GeBi₂Sb₂Te₇ in #156, under biaxial strain of -1% in the (0001) plane; rev-vdW-DF2; a: 4.304 Å; c: 24.08 Å; volumetric mass density: 6.996 g/cm^3; ⟨d_NN⟩: 3.045 Å; shortest bond length from Sb to its first coordination sphere: 3.022 Å; largest Sb–ligand distance in the first coordination shell: 3.191 Å
TiNbSi₄ in #22, under uniaxial strain of +1.6% in the [100] direction, other dimensions fixed; PBEsol; ⟨d_NN⟩: 2.545 Å; shortest bond length from Si to its first coordination sphere: 2.528 Å; largest Si–ligand distance in the first coordination shell: 3.243 Å
NbTaO₄ in #65, under 2 GPa pressure; RPBE; DOS within ~0.2 eV of E_F: 0.515 states/eV per atom
Sr₂TiZrO₆ in #123; LDA; calculated VBM–CBM gap: 1.8 eV
delta-WN; PET-OMat-S (machine-learned potential); V/N: 10 Å³/atom [observed: volume = 10.23 Å³/atom (diffraction)]
AlPb₂TaO₆ in #25, same cell size and shape as ScPb₂TaO₆; PBEsol; calculated minimum vertical band gap: 2.626 eV
InGaSeTe in #187; r2SCAN+D4; hole effective mass m_h* harmonically averaged over directions: 0.176 m_e
YGa₂ in #191; r2SCAN; θ_D from the mean sound velocity: 386.2 K
SnSiO₄ in #216; PET-MAD-S 1.6+D3(BJ) (machine-learned potential); G_VRH: 23.28 GPa; Young's modulus (Voigt–Reuss–Hill average): 65.68 GPa; second-order elastic constant C11: 137.6 GPa; second-order elastic constant C12: 115.3 GPa; second-order elastic constant C44: 37.90 GPa
TaNbCN in #174; rev-vdW-DF2; DOS within ~0.4 eV of E_F: 0.374 states/eV per atom
InSbSeTe₂, two-dimensional crystal; PBE (remark: doubtful); electron affinity χ: 5.0 eV
Cd₂HgSe₃ in #156; PBEsol; V/N: 29 Å³/atom
TiVO₄ in #7; PBEsol; E_form: -2.8 eV/atom
Fe3Sn in Pm-3m, on the lattice of Fe3Ga; LDA (VWN); total magnetic moment per atom: 1.5 μB/atom [observed: Fe3Sn (P63/mmc): net moment = 1.7 μB/atom (at 2 K, by SQUID magnetometry, on a single crystal)]
Cr2O3 in R-3c, -2.25% uniaxial strain along [0001]; LDA; calculated minimum vertical band gap: 1.450 eV [observed: Cr2O3 (corundum, R-3c): smallest direct gap = 3.2 eV (film, 300 K, UV-Vis-IR absorption)]
HgMgS₂ in #123; r2SCAN; DOS within ~0.2 eV of E_F: 0.184 states/eV per atom; average v_F: 5.416 10⁵ m/s
elpasolite K₂NaFeF₆, same cell size and shape as Rb₂NaFeF₆; HSE06; calculated VBM–CBM gap: 5.1 eV
Cu₆GaSn in #25, under biaxial strain of +0.8% in the (001) plane; PBEsol; calculated VBM–CBM gap: 0.0 eV
TaWSSe3 in P3m1; PBE+D3(BJ); V/N: 20 Å³/atom
MnZnTe₂ in #166, under uniaxial strain of +2.4% in the [0001] direction, other dimensions fixed; PBE; total magnetic moment per atom: 1.0 μB/atom
gamma-Fe2SiO4 in Fd-3m; LDA; DOS within ~0.4 eV of E_F: 0.425 states/eV per atom; spin polarisation near the Fermi level: -95.68 %; highest spin magnetic moment among all atomic sites: 3.535 μB [observed: Fe2SiO4 (fayalite, Pnma): ordered moment = 3.83 μB (for Fe, 35 K, M2 site, neutron diffraction)]
Ni₂Cu₃ in #12, -1% [100] uniaxial strain; r2SCAN; a: 8.205 Å; b lattice parameter: 2.495 Å; c: 6.112 Å; volumetric mass density: 9.345 g/cm^3; ⟨d_NN⟩: 2.454 Å; shortest bond length from Ni to its first coordination sphere: 2.454 Å
CoH in #225; r2SCAN; DOS within ~0.2 eV of E_F: 0.436 states/eV per atom; average v_F: 4.073 10⁵ m/s; spin polarisation near the Fermi level: -58.81 %; highest spin magnetic moment among all atomic sites: 1.478 μB [observed: ordered moment = 1.3 μB (powder, for Co)]
MnCo₄Ni₃ in #115, under biaxial strain of +1.5% in the (100) plane; PET-OMat-S (machine-learned potential); V/N: 11 Å³/atom
InAuPdSn in #216; r2SCAN+rVV10; V/N: 20 Å³/atom
Ag3Cu3SnSb in Pmm2, at 16 GPa; PBEsol; V/N: 15 Å³/atom
AuSbTe₂O₈ in #3; HSE06@PBE; calculated VBM–CBM gap: 1.6 eV
HfWCSi in #160, under uniaxial strain of +2% in the [11̄00] direction, other dimensions fixed; MACE-MPA-0 (machine-learned potential); strain energy E_s: 4.584 meV/atom; uniaxial stress (tension positive): 5.089 GPa
PbCdS₂ in #160; PBE; average electron effective mass: 0.74 m_e
Ca3ZrSn2O9 in Cmmm; rigid-ion Morse (force field); V/N: 13 Å³/atom
Ta₄Co₆RhCu in #8, under 4.5 GPa pressure; PBE; DOS within ~0.4 eV of E_F: 1.254 states/eV per atom; spin polarisation near the Fermi level: -7.59 %; highest spin magnetic moment among all atomic sites: 0.841 μB
CdZnSnO₄ in #51, -1.5% [001] uniaxial strain; PBEsol; largest Sn–ligand distance in the first coordination shell: 2.152 Å; mean transverse strain ε_trans: 0.548 %